Computed values

Task: estimate the DFT-PBEsol result for a neutral O interstitial in ZnNbF6 [P312] (24-atom cell, from the pure elements).
Answer: formation energy -4.10 eV

Task: estimate the DFT (r2SCAN) result for the (110) surface plane of TiTaMoAl [P4mm] (6.9 Å thick film).
Answer: work function 4.73 eV

Q: What does hybrid DFT (HSE06) give for a Rb-on-Cs substitution (5-fold site) in Cs3MnO3 [P1] (1 out of 12)?
A: The substitution energy is 0.01 eV.

Task: estimate the DFT-PBEsol result for neutral antisite As on the Ga sublattice (site 5 of 5) in Ga5AlN5As [Cm] (36-atom cell, μi = μi(pure element)).
Answer: formation energy 2.53 eV

Q: What does bond-order (force field) give for CdZnTe2 [Pmc2_1]?
A: The volume is 30.6 Å³ per atom.

Task: estimate the r²SCAN+SOC result for the (110) surface plane of MgZnGa [C2/m] (11.1 Å thick film) (remark: doubtful).
Answer: density of states within about 0.2 eV of the Fermi level 0.305 states/eV per atom

Task: estimate the MACE-MPA-0 (machine-learned potential) result for the neutral Se self-interstitial in Cr3GaTiSe8 [R3m] (26-atom cell, μi = μi(pure element)).
Answer: formation energy 1.76 eV

Q: What does DFT-PBEsol give for the (110) surface plane of Zr4CrZn3 [P4/mmm] (6.9 Å thick film)?
A: The surface energy is 1.87 J/m².

Task: estimate the DFT-PBEsol result for Fe2Co3Pt4 [C2/m].
Answer: density of states within about 0.4 eV of the Fermi level 1.006 states/eV per atom, spin polarisation near the Fermi level -44.53 %, shear modulus (Hill average) 105.3 GPa, Young's modulus (Hill average) 275.6 GPa, largest spin moment on one atom 2.928 μB and Poisson's ratio (Hill average) 0.309

Q: What does DFT (r2SCAN) give for ZrMo2O8 [Pmn21]?
A: The volume is 18.1 Å³ per atom.
Measurements on it find a volume of 17.87 Å³/atom (diffraction).

Q: What does DFT-PBEsol give for AuAg2In [P-3m1]?
A: The bulk modulus is 103 GPa.

Q: What does DFT-PBEsol give for Cs4Cu3AgO4 [Fmm2]?
A: The bulk modulus is 26 GPa.

Task: estimate the optB88-vdW result for a 2D slab of MnAlTe4 [P2/m] (number of layers: 1) (remark: doubtful).
Answer: density of states within about 0.2 eV of the Fermi level 0.394 states/eV per atom

Task: estimate the DFT (LDA) result for the (010) surface of Ba2Y2O5 [C2/m] (8.5 Å film) (remark: doubtful: it includes the strain energy of another functional's geometry).
Answer: surface energy 0.99 J/m²

Q: What does HSEsol give for the (010) surface plane of Ni2SeTe2 [P-1] (10.6 Å thick film)?
A: The density of states within about 0.2 eV of the Fermi level is 0.448 states/eV per atom.

Task: estimate the evGW@r²SCAN result for CsCuZnSe2 [Cmme].
Answer: calculated widest gap near the Fermi level 3.553 eV and calculated gap between filled and empty levels 3.553 eV

Task: estimate the r²SCAN+rVV10 result for the (10-11) surface plane of Co3Al4 [R-3m] (10.2 Å thick film).
Answer: surface energy 2.31 J/m²

Q: What does DFT (r2SCAN) give for Pb3Sn3Te2Se4 [Cm] (remark: doubtful: it includes the strain energy of another functional's geometry)?
A: The formation energy is -0.47 eV per atom.

Task: estimate the hybrid DFT (HSE06) result for an Al-on-In substitution in SrMg5In2 [Immm] (1 out of 6) (remark: doubtful: it includes the strain energy of another functional's geometry).
Answer: substitution energy 0.45 eV

Q: What does hybrid DFT (HSE06) give for the (100) surface plane of AuCd-type NbPt (11.5 Å thick film)?
A: The calculated band gap is 0.00 eV.
Measurements on bulk NbPt (phase not stated) find a band gap of 0 eV (a metal, no gap).

Q: What does r²SCAN+SOC give for LaPtSn2 [P2_1/m]?
A: The density of states within about 0.4 eV of the Fermi level is 0.354 states/eV per atom.

Task: estimate the DFT (LDA) result for the (101) surface plane of Ge2Si [I4_1/amd] (slab thickness 3.9 Å, H-passivated).
Answer: calculated band gap 1.87 eV

Task: estimate the DFT (r2SCAN) result for a Ga-on-Al substitution (next to 6 Al, 3 Co, 4 Ir and 1 Pt) in Ir2Co2PtAl5 [P-1] (1 out of 15).
Answer: density of states within about 0.4 eV of the Fermi level 0.346 states/eV per atom

Q: What does DFT-PBEsol give for the (110) surface plane of Hf4NiGe4 [C2/m] (3.5 Å thick film)?
A: The density of states within about 0.2 eV of the Fermi level is 0.943 states/eV per atom.

Q: What does DFT (r2SCAN) give for a neutral Pt vacancy in Mg4YPt2 [P42/mnm] (28-atom cell)?
A: The density of states within about 0.4 eV of the Fermi level is 0.516 states/eV per atom.

Task: estimate the DD-PBE0 result for the neutral Ga vacancy (site 4 of 4) in Ga4Se3S [Pmn2_1] (simulation box of 32 atoms) (remark: doubtful).
Answer: calculated widest gap near the Fermi level 0.877 eV, net spin moment of the cell 0.500 μB and largest spin moment on one atom 0.072 μB

Task: estimate the DFT (r2SCAN) result for the (010) surface plane of TiVO4 [Imm2] (9.4 Å thick film).
Answer: electron affinity 4.55 eV

Q: What does hybrid DFT (HSE06) give for a Se-on-F substitution (next to 8 F and 4 La) in tysonite LaF3 [P-3c1] (1 out of 18)?
A: The calculated widest gap near the Fermi level is 3.525 eV, the calculated gap between filled and empty levels is 2.174 eV, the net spin moment of the cell is 1 μB and the largest spin moment on one atom is 0.623 μB.
Experimentally, undoped LaF3 (P-3c1) has a band gap of 11.2 eV (at an unstated temperature).

Q: What does DFT (r2SCAN) give for an Y-on-Ca substitution in cubic perovskite RbCaH3 (7.14% Y doping) (remark: doubtful)?
A: The net spin moment of the cell is 0.250 μB and the largest spin moment on one atom is 0.046 μB.

Q: What does DFT (r2SCAN) give for the (110) surface plane of Au3Ag2 [P4/m] (9.0 Å thick film)?
A: The work function is 4.57 eV.

Task: estimate the WC result for the (11-20) surface plane of KVSe2 [P6_3/mmc] (3.5 Å thick film).
Answer: magnetic moment 0.50 μB per atom

Task: estimate the PET-OMAD-S (machine-learned potential) result for the neutral Hf vacancy (site 1 of 3) in Hf5ZrC6 [P-3m1] (36-atom cell, μi = μi(pure element)).
Answer: formation energy 9.51 eV